First-principles data

compound & symmetry & system & experiment & functional & remark & result \\
\hline
HfTiZr2O8 & #21 & - & - & DFT-PBEsol & doubtful: it includes the strain energy of another functional's geometry & formation energy per atom -3.39 eV per atom \\
Fe2PdNiB2 & Cm & +6.75% shear strain between [100] and [010] & - & PET-OMat-S (machine-learned potential) & - & strain energy 9.405 meV atom⁻¹; tangential stress 4.582 GPa \\
LaPd2As2 & I4/mmm & +3% biaxial strain in the (001) plane & - & DFT-r2SCAN & - & near-Fermi-level density of states (DOS, window half-width ≈ 0.2 eV) 0.312 states/eV per atom; strain energy 12.55 meV atom⁻¹; ⟨σ_∥⟩ (tension positive) 3.301 GPa \\
NbSi3C2Ge2 & Cm & - & - & GFN1-xTB (tight binding) & - & wavenumber of the lowest-lying optical phonon at the Brillouin zone centre (negative if imaginary) 71.87 cm^-1 \\
CoSi & #194 & - & - & DFT-PBEsol & - & near-Fermi-level density of states (DOS, window half-width ≈ 0.2 eV) 0.492 states/eV per atom; Fermi velocity averaged over the Fermi surface 5.451 10⁵ m/s; VRH shear modulus G 47.00 GPa; Hill Young's modulus E_H 130.7 GPa; energy difference ΔE with respect to the P213 phase 279.8 meV atom⁻¹ \\
Gd2IrGe3 & #194 & - & - & PBE+U & - & net spin moment 0.00 μ_B/atom \\
ZrHfSi4 & C2/m & on the lattice of ZrTiSi4 & - & WC & - & near-Fermi-level density of states (DOS, window half-width ≈ 0.4 eV) 0.260 states/eV per atom \\
TaNbN & #156 & - & - & DFT-r2SCAN & doubtful: it includes the strain energy of another functional's geometry & formation energy per atom -0.92 eV per atom \\
Sr2MnSnO6 & #123 & - & - & CHGNet 0.3.0 (machine-learned potential) & not the ground state & C44 59.20 GPa; Hill-averaged Poisson ratio 0.282; longitudinal sound velocity v_l (polycrystalline) 6.033 km/s; speed of sound (shear waves, polycrystal) 3.326 km/s; elastic-constant Debye temperature T_D 470.5 K \\
HfGeO4 & #119 & lattice fixed to that of HfTiO4 & - & DFT-PBE & - & theoretical energy gap 2.73 eV \\
BaSrZr2O6 & P4/mmm & - & - & DFT-PBEsol & - & formation energy per atom -3.37 eV per atom \\
Ba3SnTi2O9 & Cmmm & - & - & rigid-ion Morse (force field) & - & volume per atom 13.2 Å3/atom \\
NbTi3O8 & #21 & under biaxial strain of +0.5% in the (001) plane & - & DFT-PBE & doubtful & near-Fermi-level density of states (DOS, window half-width ≈ 0.4 eV) 0.351 states/eV per atom; spin polarization ratio near the Fermi energy 24.30 % \\
SiSnO4 & Cmmm & - & - & HSE03 & - & theoretical energy gap 3.74 eV \\
HfFe6Ge6 & #191 & ferromagnetic & HfFe6Ge6 (P6/mmm): volume 13.47 Å³/atom (diffraction) & DFT-PBEsol & - & volume per atom 13.1 Å3/atom \\
Cd6SeTe5 & #65 & - & - & DFT-PBEsol & - & formation energy per atom -0.28 eV per atom \\
SnGeSi2O8 & #5 & - & - & MACE-MPA-0+D3(BJ) (machine-learned potential) & - & formation energy per atom -2.32 eV per atom \\
Ta2O5 & Pmmn & - & Ta2O5 (Amm2): band gap 4.0 eV (powder, diffuse reflectance) & DFT-PBE & - & theoretical minimum vertical band gap 2.677 eV \\
YAl3O6 & C2/m & -3.6% biaxial strain in the (001) plane & - & DFT-r2SCAN & - & m_e* 0.47 m0 \\
SiGe5N8 & #6 & under biaxial strain of +3% in the (001) plane & - & DFT-PBE & - & ⟨σ_∥⟩ (tension positive) 9.615 GPa \\
ZrMoN2 & #187 & - & - & PET-MAD-S 1.6 (machine-learned potential) & - & VRH shear modulus G 145.1 GPa; Hill Young's modulus E_H 364.1 GPa; C11 439.3 GPa; C12 180.4 GPa; C13 121.0 GPa; C33 499.8 GPa \\
YSc5N6 & #164 & under biaxial strain of +1.2% in the (0001) plane & - & DFT-PBEsol & - & lattice strain Δd/d_0 of the (0001) planes -0.558 % \\
HfCoSi2 & #47 & - & - & DFT-PBEsol & - & wavenumber of the lowest-lying optical phonon at the Brillouin zone centre (negative if imaginary) -49.15 cm^-1 \\
HfZrSe4 & - & sheet, +3% uniaxial strain along a shortest lattice vector & - & DFT-PBEsol & - & m_e* 0.30 m0 \\